First-principles data

When Cu2GaAlO4 in P-3m1, No. 164 is calculated with PBE, the computed bandgap energy is 1.24 eV. In the lab, CuAl0.5Ga0.5O2 (alloy, R-3m) shows a band gap of 2.84 eV (optical absorption).

When rock-salt NaBr in Fm-3m is calculated with HSE06@PBE, the computed bandgap energy is 5.34 eV. Experiment gives it a band gap of 7.5 eV (NaCl structure).

We ran HSE06@PBE on the (100) surface of beta-GaAlO3 in C2/m, No. 12 (film thickness 11.9 Å) and found that its computed bandgap energy is 4.83 eV. Measurements on GaAlO3 (alloy, R-3c) find a band gap of 6.45 eV (film, XPS energy-loss onset).

When In3NAsSb in P3m1, No. 156 is calculated with PBE, the computed bandgap energy is 0.00 eV.

When the (110) surface of CsNaAu2 in P4/mmm (11.1 Å film) is calculated with PBE, the computed bandgap energy is 0.00 eV.

When the (010) surface of TiMo in Cmmm (13.8 Å film) is calculated with PBEsol, the computed bandgap energy is 0.00 eV.

We ran HSE06@PBE on Cd2SeTe in P3m1, No. 156 and found that its computed bandgap energy is 0.94 eV.

We ran PBE+D3(BJ) on the (11-20) surface of Au3AgIn in P3m1, No. 156 (film thickness 6.9 Å) and found that its computed bandgap energy is 0.00 eV.

When silver selenide in Fm-3m, No. 225 is calculated with PBEsol, the computed bandgap energy is 0.00 eV. Experimentally, Ag2Se (P212121) has a band gap of 0.2 eV (polycrystal).

When CsRbPtCl6 in F-43m is calculated with HSE06@PBE, the computed bandgap energy is 3.38 eV.

When the (0001) surface of phenacite-type germanium nitride (film thickness 4.6 Å) is calculated with LDA, the computed bandgap energy is 0.43 eV.

When LiBiBr4 in C2/m is calculated with HSE06@PBE, the computed bandgap energy is 3.18 eV.

When tungsten sulfoselenide in Cm, No. 8 is calculated with GW (G0W0 from PBE), the computed bandgap energy is 1.22 eV. As measured, WSeS (P3m1) has an optical gap of 1.84 eV (film, 1 layer, photoluminescence band centre).

When the (010) surface of AlGaAs2 in Cm, No. 8 (film thickness 9.9 Å) is calculated with PW91, the computed bandgap energy is 1.39 eV.

When HfZrSn2Si4O16 in P-4m2, No. 115 is calculated with PBEsol, the computed bandgap energy is 2.54 eV.

When the (010) surface of InAl2As3 in Imm2, No. 44 (film thickness 6.2 Å) is calculated with SCAN, the computed bandgap energy is 0.41 eV.